Crystal  Space group  System  Functional  Result  experimental value
Te  Pm-3m  (110) surface, 11.1 Å film  r2SCAN+D3(BJ)+SOC  work function Φ 4.80 eV  Te (P3121): work function 4.95 eV
La-Pt-Zn compound La6PtZn5  Cmmm, orthorhombic  -  SevenNet-0 (machine-learned potential)  B_0 56 GPa  -